Computed values

## tetragonal CaGa3La2 in P4/mmm, +2.4% strain along the [001] axis, no transverse cell relaxation
r2SCAN results
calculated band-gap energy: 0.00 eV

## Rb2NaP in P63/mmc
PBEsol results
calculated band-gap energy: 0.31 eV

## hexagonal CdPbSSe in P-6m2, lattice fixed to that of MgPbSSe
GLLB-SC results
calculated band-gap energy: 1.02 eV

## rhombohedral ClCsHRb in R3m, +1.6% (0001) biaxial strain, out-of-plane dimension fixed
WC results
calculated band-gap energy: 3.20 eV

## hexagonal GeSi in P-6m2
HSE06 results
calculated band-gap energy: 0.94 eV
experiment: Si0.5Ge0.5 (alloy, amorphous): optical gap = 1.43 eV (film, hydrogenated a-Si,Ge:H, about 50 at.% Ge, magnetron sputtered, Tauc plot)

## tetragonal HfNiSc in P4/nmm
r²SCAN+rVV10 results
calculated band-gap energy: 0.00 eV

## cubic Ca3MgN in Pm-3m
HSE06 results
calculated band-gap energy: 0.00 eV

## triclinic HgO8W2Zn3 in P1, uniaxially strained by +2.4% along [001]
PBEsol results
calculated band-gap energy: 1.27 eV

## K2ThCu2S4 in C2/m, at 3 GPa
HSE06 results
calculated band-gap energy: 1.95 eV
experiment: K2ThCu2S4 (C2/m) at ambient pressure: optical gap = 2.17 eV (at an unstated temperature, by optical spectroscopy)

## orthorhombic BrH3Si in Cmc2_1, P = 3 GPa
GW (G0W0@PBE) results
calculated band-gap energy: 6.68 eV

## V2MoCr in Cmmm
HISS results
remark: doubtful: it relaxed to a cell whose proportions differ from the given one's by over 8%
calculated band-gap energy: 0.00 eV

## tetragonal PbPt4Si3Ti4 in I-42m, lattice fixed to that of Ti4Pt4GeSi3
HSE06 results
calculated band-gap energy: 1.55 eV

## rhombohedral LiPSr in R-3m
SOGGA results
calculated band-gap energy: 1.31 eV

## monoclinic Cu2HgSSeSiTe2 in Cm
HSE06 results
calculated band-gap energy: 1.09 eV

## orthorhombic Al4AuCa2Pt5 in Cmmm, +1.5% strain along the [001] axis, no transverse cell relaxation
HSE12 results
calculated band-gap energy: 0.00 eV

## trigonal O2SeY2 in P-3m1, -3% strain along the [11-20] axis, no transverse cell relaxation
HSE06 results
calculated band-gap energy: 3.09 eV

## rhombohedral DyNaS2 in R-3m
LDA results
calculated band-gap energy: 0.00 eV

## monoclinic MgS2Te2Zn3 in C2, +1.6% strain along the [100] axis, no transverse cell relaxation
HSE06 results
calculated band-gap energy: 2.55 eV

## tetragonal Al3NP2 in P-4m2
LDA results
calculated band-gap energy: 1.36 eV

## trigonal BGaNP in P3m1, P = 2 GPa
HSE06 results
calculated band-gap energy: 1.49 eV

## trigonal AsB6P2Sb3 in P3m1, (10-10) in-plane biaxial strain of -2.4%
HSE06 results
calculated band-gap energy: 0.26 eV

## Ta4GaZnC2 in P-6m2
PBEsol results
calculated band-gap energy: 0.00 eV

## tetragonal GeSi6Sn in P-42m
HSE06 results
calculated band-gap energy: 0.70 eV

## tetragonal BiCaIO2 in I4mm
AM05 results
calculated band-gap energy: 1.95 eV

## Pb2SnSeTe2 in Cm
HSE06 results
calculated band-gap energy: 0.59 eV

## tetragonal CuRu2Y3 in P4/mmm
LDA results
calculated band-gap energy: 0.00 eV

## rhombohedral F6MoV in R-3
LDA+U results
remark: doubtful: it relaxed to a cell whose proportions differ from the given one's by over 8%
calculated band-gap energy: 0.10 eV

## T′-La2CuO4 in I4/mmm, -2.25% biaxial strain in the (100) plane
HISS results
calculated band-gap energy: 0.00 eV

## orthorhombic Al3CuNi2 in Imma
BEEF-vdW results
calculated band-gap energy: 0.00 eV

## cubic FeMnSnTa in F-43m
LDA results
remark: doubtful: the gap is so narrow that the bands may be crossed or inverted
calculated band-gap energy: 0.08 eV

## monoclinic I4Li2Pb in C2/m
PBEsol results
calculated band-gap energy: 2.35 eV

## CuPt-type AlInP2, P = 3 GPa
r2SCAN results
calculated band-gap energy: 1.61 eV
experiment: Al0.5In0.5P (alloy, F-43m): smallest direct gap = 2.61 eV (film, 6e+17 carriers per cm³, p-type cladding layer in laser structure, photoreflectance)